crystal  symmetry  case  theory  remark  result  measured
(10-10) Pt2Si3 surface  P6_3/mmc  6.8 Å thick  DFT-LDA  -  density of states within about 0.2 eV of the Fermi energy 0.582 states/eV per atom  -
MnFe3Co  Imm2  (010) surface, 7.0 Å film  r2SCAN meta-GGA  -  density of states within about 0.2 eV of the Fermi energy 0.769 states/eV per atom; spin polarization around the Fermi energy -52.81 %  -
(10-10) Ba2Ag surface  P-3m1  8.2 Å thick  r²SCAN+SOC  -  density of states within about 0.2 eV of the Fermi energy 1.096 states/eV per atom  -
Au2Ag8In  C2/m  (001) surface, 6.2 Å film  AM05  -  density of states within about 0.2 eV of the Fermi energy 0.337 states/eV per atom  -
SrZn2Sn2  P21/m  (100) surface, 9.4 Å film  r2SCAN meta-GGA  doubtful  density of states within about 0.2 eV of the Fermi energy 0.251 states/eV per atom  -
(0 1 0) NiV2Se4 surface  C2/m  8.3 Å thick  SG4  -  density of states within about 0.2 eV of the Fermi energy 0.868 states/eV per atom  -
(1 1 0) Hf3In4 surface  P4/mbm  14.3 Å thick  r2SCAN meta-GGA  -  density of states within about 0.2 eV of the Fermi energy 0.713 states/eV per atom  -
UCuGa  P63/mmc  (10-10) surface, 11.9 Å film  GGA-PBEsol  -  density of states within about 0.2 eV of the Fermi energy 1.597 states/eV per atom; spin polarization around the Fermi energy 44.18 %; largest atomic spin magnetic moment 1.984 Bohr magnetons  -
SbSe  C2/m  -  DFT-LDA  -  density of states within about 0.2 eV of the Fermi energy 0.196 states/eV per atom; ⟨vF⟩ 4.626 10⁵ m/s  -
Y4ScSb5  -  (100)-oriented film, roughly 14 Å in thickness, a {310} face of the cubic parent, outermost yttrium substituted with lutetium  rev-vdW-DF2  -  density of states within about 0.2 eV of the Fermi energy 0.179 states/eV per atom  -
(0 0 1) Zr5Te4 surface  I4/m  7.6 Å thick  HISS  -  density of states within about 0.2 eV of the Fermi energy 0.648 states/eV per atom  -
TiNbCN  I4_1md  -  GGA-PBEsol  -  density of states within about 0.2 eV of the Fermi energy 0.343 states/eV per atom; Voigt–Reuss–Hill shear modulus 203.9 GPa; VRH Young's modulus 499.4 GPa; elastic modulus C11 678.0 GPa; elastic modulus C12 128.3 GPa; elastic modulus C13 122.6 GPa  TiNbCN (alloy, Fm-3m): Young's modulus 460 GPa (sound velocity)
ZrTiFe2  P4/mmm  -  HSE12s  -  density of states within about 0.2 eV of the Fermi energy 0.164 states/eV per atom; ⟨vF⟩ 5.618 10⁵ m/s  -
TaNb3Mo  P-1  (100) surface, 10.3 Å film  r2SCAN meta-GGA  -  density of states within about 0.2 eV of the Fermi energy 0.989 states/eV per atom  -
(1 0 0) LaCoPO surface  P4/nmm  5.8 Å thick  DFT-LDA  -  density of states within about 0.2 eV of the Fermi energy 0.339 states/eV per atom; largest atomic spin magnetic moment 0.000 Bohr magnetons  -
TaCo2Al5  I4/mmm  -  r2SCAN meta-GGA  -  density of states within about 0.2 eV of the Fermi energy 0.158 states/eV per atom  -
Nb2Pd  Fmmm  -  HISS+SOC  -  density of states within about 0.2 eV of the Fermi energy 0.566 states/eV per atom; ⟨vF⟩ 6.170 10⁵ m/s  -
(0 1 0) Ti3V2C5 surface  C2/m  6.3 Å thick  HSE06 hybrid DFT  -  density of states within about 0.2 eV of the Fermi energy 0.225 states/eV per atom  -
Co2Pt2NiAl  C2/m  -  r2SCAN meta-GGA  -  density of states within about 0.2 eV of the Fermi energy 0.703 states/eV per atom; spin polarization around the Fermi energy -53.66 %; largest atomic spin magnetic moment 2.023 Bohr magnetons  -
(0 0 1) Ti2Rh3 surface  I4/mmm  7.5 Å thick  rMS-RPBEl  -  density of states within about 0.2 eV of the Fermi energy 1.021 states/eV per atom  -
V2Pt  Fmmm  (001) surface, 11.7 Å film  MGGAC  -  density of states within about 0.2 eV of the Fermi energy 1.333 states/eV per atom  -
Y4NbN5  I4  -  TASK  -  density of states within about 0.2 eV of the Fermi energy 0.279 states/eV per atom  -
BaNiGe  -  (001)-oriented film, thickness ≈ 8 Å, indices referred to the ordered cell  GGA-PBEsol  -  density of states within about 0.2 eV of the Fermi energy 0.869 states/eV per atom  -
(1 1 0) Y2RuCo surface  Fm-3m  14.1 Å thick  r2SCAN meta-GGA  doubtful: the cells may be in different spin or electronic states, so their differences needn't come from the stated change  density of states within about 0.2 eV of the Fermi energy 0.819 states/eV per atom  -